DFT results

Formula & Space group & System & Theory & Remark & Result & experimental value \\
\hline
MgSnZn2O4 & P3m1 & - & DFT (PBEsol) & - & atomic volume 13.3 A^3/atom & - \\
SnGa & Pm-3m & - & SevenNet-0 (machine-learned potential) & - & total-energy difference E − E_Imm2 7.60 meV atom⁻¹ & - \\
PbAgAs & P4$_2$/mmc & at p = 3 GPa & DFT (PBEsol) & - & a-axis length 4.849 Å; unit cell dimension c 6.553 Å; crystal density 8.404 g cm⁻³; average nearest-neighbor distance 2.592 Å; smallest first-neighbour distance of silver 2.425 Å; maximum distance from Ag to its first-shell neighbors 2.425 Å & - \\
As2Os2O7 & Fd-3m & - & r2SCAN meta-GGA & doubtful: the gap is so narrow that the bands may be crossed or inverted & calculated energy gap 0.13 eV & - \\
ZrTiO4 & P-4m2 & - & WC & - & atomic volume 10.4 A^3/atom & - \\
In$_2$PAs & I-42d & - & PET-MAD-S 1.6 (machine-learned potential) & - & E$_f$ -0.38 eV per atom & - \\
Sc2TaNbN4 & P-6m2 & P-6m2 order with 20% unlike pairs & DFT (PBE) & - & crystal density 7.897 g cm⁻³; average nearest-neighbor distance 2.203 Å; a-axis length 3.090 Å; unit cell dimension c 21.35 Å & - \\
Zn$_4$HgTe$_5$ & I-4 & - & r2SCAN meta-GGA & - & directionally averaged hole effective mass (harmonic mean) 0.193 m_0 & - \\
PdIn3 & Pm-3m & on the lattice of PdCd3 & DFT (PBE) & doubtful & DOS near E$_F$ (about ±0.2 eV) 0.306 states/eV per atom & - \\
Mn$_3$CrGe$_4$ & R3 & uniaxially strained by -3.6% along [0001] & DFT (PBE) & - & a-axis length 6.818 Å; unit cell dimension c 7.959 Å; crystal density 7.889 g cm⁻³; average nearest-neighbor distance 2.417 Å; smallest first-neighbour distance of chromium 2.379 Å; maximum distance from Cr to its first-shell neighbors 2.902 Å & - \\
ZrSiO$_4$ & P2$_1$/c & - & DFT (PBEsol) & without LO-TO splitting & highest optical phonon frequency at Γ 832 1/cm & ZrSiO4 (zircon, tetragonal, I41/amd): highest zone-centre phonon = 1008 cm⁻¹ (Raman spectroscopy) \\
BaTiO3 & Pm-3m & on the lattice of PbTiO3 & DFT (PBEsol) & - & G$_{VRH}$ 130.4 GPa; E$_{VRH}$ 324.7 GPa; C$_{11}$ 378.7 GPa; C$_{12}$ 129.5 GPa; C$_{44}$ 134.3 GPa & unstrained BaTiO3 (cubic, Pm-3m): Young's modulus = 120 GPa (ceramic, above Tc), C11 = 214 GPa, C12 = 140 GPa, C44 = 108 GPa (single crystal, paraelectric phase); unstrained BaTiO3 (tetragonal, P4mm): shear modulus = 67 GPa (polycrystal, 293 K) \\
rocksalt HfN & - & - & rev-vdW-DF2 & - & C$_{44}$ 128.0 GPa; Poisson's ratio from the Hill-averaged bulk and shear moduli 0.248; longitudinal sound velocity v$_l$ (polycrystalline) 6.008 km/s; polycrystalline transverse sound velocity 3.479 km/s; elastic-constant Debye temperature T$_D$ 509.6 K & C44 = 150 GPa (rock salt), Poisson's ratio = 0.28 (sound velocity), Debye temperature = 421 K (calorimetric) \\
HfAl$_2$PbO$_6$ & P4/mmm & - & LAK & - & calculated direct gap E$_g$,dir 3.530 eV & - \\
Zr$_3$SrBa$_2$O$_9$ & Pmm2 & - & DFT (PBEsol) & - & atomic volume 14.5 A^3/atom & - \\
ScAlN2 & P4/mmm & +1.6% biaxial strain in the (110) plane & DFT-LDA & - & atomic volume 9.9 A^3/atom & - \\
Si-III & - & - & PET-OMAD-S (machine-learned potential) & without LO-TO splitting & highest optical phonon frequency at Γ 464 1/cm & Si (diamond, Fd-3m): highest zone-centre phonon = 519 cm⁻¹ (Raman spectroscopy) \\
AlGaSc$_2$S$_6$ & R3 & uniaxially strained by +2% along [0001] & PET-OMAD-S+D3(BJ) (machine-learned potential) & - & atomic volume 18.7 A^3/atom & - \\
α-SeBr & - & (010) plane strained biaxially by -0.8% & rev-vdW-DF2 & - & calculated energy gap 0.75 eV & - \\
NiCuSrAs$_2$ & I-4m2 & uniaxially strained by -3% along [100] & DFT (PBEsol) & - & DOS at the Fermi level 0.398 states/eV per atom; E(ε) − E(0) 5.218 meV atom⁻¹; uniaxial stress (+ tensile, − compressive) -2.910 GPa & - \\
Sn$_2$GeSeTe$_2$ & P3m1 & - & DFT (PBE) & - & lowest optical phonon frequency at Γ (imaginary shown as negative) 46.80 1/cm & - \\
Nb$_4$TiZrN$_6$ & C2 & - & SCAN & - & DOS near E$_F$ (about ±0.4 eV) 0.355 states/eV per atom & - \\
InSc$_2$YN$_4$ & P2/m & - & DFT (PBEsol) & - & atomic volume 12.3 A^3/atom & - \\
TaNbC2 & R-3m & - & SCAN & doubtful: it includes the strain energy of another functional's geometry & total-energy difference E − E_P-3m1 -0.97 meV atom⁻¹ & - \\
Sn$_3$C$_2$Ge & P3m1 & - & DFT (PBE) & - & DOS near E$_F$ (about ±0.4 eV) 0.154 states/eV per atom & - \\
NiCoF$_4$ & Cmmm & (001) biaxial strain, ε$_∥$ = +3.6%, ε$_⊥$ = 0 & LDA+U & - & calculated energy gap 1.87 eV & - \\
SnSiO$_4$ & F-43m & - & SevenNet-l3i5 (machine-learned potential) & - & E$_f$ -1.98 eV per atom & - \\
GaTiSb & Fdd2 & [001]–[010] shear strain: +0.75% & DFT (PBEsol) & - & DOS near E$_F$ (about ±0.2 eV) 0.387 states/eV per atom; E(ε) − E(0) 0.162 meV atom⁻¹; shear stress 0.384 GPa & - \\
TaW2Mo2C5 & P-6m2 & P-6m2 order with 13% unlike pairs & r2SCAN meta-GGA & - & DOS near E$_F$ (about ±0.4 eV) 0.276 states/eV per atom & - \\
Sr2InTaO6 & P4/mmm & - & SevenNet-0+D3(BJ) (machine-learned potential) & - & G$_{VRH}$ 72.30 GPa; E$_{VRH}$ 187.2 GPa; C$_{11}$ 315.6 GPa; C$_{12}$ 79.55 GPa; C$_{13}$ 78.67 GPa; C$_{33}$ 267.0 GPa & - \\
NiO & R-3m & - & WC & - & bulk modulus B$_0$ 217 GPa & bulk modulus = 203 GPa (powder, synchrotron x-ray diffraction to 8 GPa) \\
TiAs & Fm-3m & - & optB88-vdW & - & atomic volume 17.7 A^3/atom & - \\